Simulation summary

jeppeite (potassium hexatitanate) in C2/m; r²SCAN+D3; theoretical energy gap: 3.3 eV [measured: band gap 3.5 eV (powder)]
CsCl-type ScAl; PBE0; V/N: 19 Å³ per atom
double perovskite barium magnesium tungstate; HSE06; highest zone-center phonon frequency with LO-TO splitting: 832 1/cm
HfMo2 in Fd-3m; r²SCAN-L; V/N: 18 Å³ per atom [measured: volume 17.97 Å³/atom (diffraction)]
lanthanum oxybromide (LaOBr) in P4/nmm, geometry: r2SCAN; B3LYP (remark: it relaxed far from the starting structure); theoretical direct gap E$_{g}$^dir: 5.70 eV [measured: band gap 5.35 eV (powder, diffuse reflectance)]
NaCl-type ytterbium monosulfide; PBE0; G$_{iso}$: 45.0 GPa; effective isotropic Young modulus Y: 107 GPa; isotropic transverse contraction ratio: 0.194; C$_{11}$: 142 GPa; C$_{12}$: 16.9 GPa; C$_{13}$: 16.9 GPa
chromium diantimonide (CrSb$_{2}$) in Pnnm; optB88-vdW; longitudinal sound velocity: 4.32 km/s; shear wave velocity: 2.56 km/s; Debye temperature: 293 K [measured: Debye temperature 290 K (marcasite/loellingite type, 90 K, calorimetric, maximum of the temperature-dependent Debye temperature)]
C15 YFe$_{2}$; PBE; ΔH$_{f}$: -0.1 eV per atom
LuCo3 in R-3m; BLYP; V/N: 15 Å³ per atom
La$_{4}$Cu$_{6}$MnS$_{10}$ in P-1; vdW-DF3-opt2; V/N: 19 Å³ per atom [measured: volume 19.36 Å³/atom (diffraction)]
1T-nickel ditelluride; HSEsol; ΔH$_{f}$: -0.3 eV per atom [measured: formation enthalpy -21 kcal/mol (298 K)]
LuCd4O(BO3)3 in Cm, on the r2SCAN structure; mBJ; theoretical direct gap E$_{g}$^dir: 4.39 eV
siderite (iron carbonate); PBE+D3 (remark: D3 may have made this false); Fe spin moment: 3.36 Bohr magnetons [measured: ordered moment 5 μB (calcite type, for Fe, neutron diffraction)]
Li$_{2}$SO$_{4}$·H$_{2}$O in P2$_{1}$; r²SCAN; V/N: 10 Å³ per atom [measured: volume 10.33 Å³/atom (diffraction)]
fluorite-type praseodymium dihydride; PBEsol; V/N: 14 Å³ per atom [measured: volume 13.99 Å³/atom (diffraction)]
praseodymium aluminate (PrAlO$_{3}$) in R-3c; r²SCANh (remark: 4f levels left out); theoretical energy gap: 5.3 eV
InAlP$_{2}$ in I-42d; PBEsol; a-axis lattice constant: 5.669 Å; lattice constant c: 11.301 Å
silver molybdate (Ag$_{2}$MoO$_{4}$) in Fd-3m; HSE06+D3 (remark: D3 may have made this false); static relative permittivity: 10 [measured: static permittivity 8.08 (ceramic, microwave frequency, sintered at 450 °C)]
orthorhombic silicon diselenide; r²SCAN; V/N: 31 Å³ per atom [measured: volume 28.28 Å³/atom (diffraction)]
C15 ZrCo2 in Fd-3m; optB88-vdW; V/N: 14 Å³ per atom [measured: volume 13.89 Å³/atom (diffraction)]
CsYTe$_{3}$O$_{8}$ in R-3; SCAN; a-axis lattice constant: 7.326 Å; lattice constant c: 29.064 Å [measured: a = 7.377, c = 28.933 Å (298 K, diffraction)]
manganese(II) iodide (MnI$_{2}$) in P-3m1; PBE; a-axis lattice constant: 4.152 Å; lattice constant c: 7.765 Å [measured: a = 4.146 Å (hexagonal)]
filled skutterudite Ru4CeSb12; PBE0; a-axis lattice constant: 9.265 Å [measured: a = 9.266 Å (filled skutterudite)]
cesium chromate (Cs$_{2}$CrO$_{4}$) in Pnma; r²SCAN+rVV10; ΔH$_{f}$: -2.2 eV per atom [measured: formation enthalpy -341.57 kcal/mol (298 K)]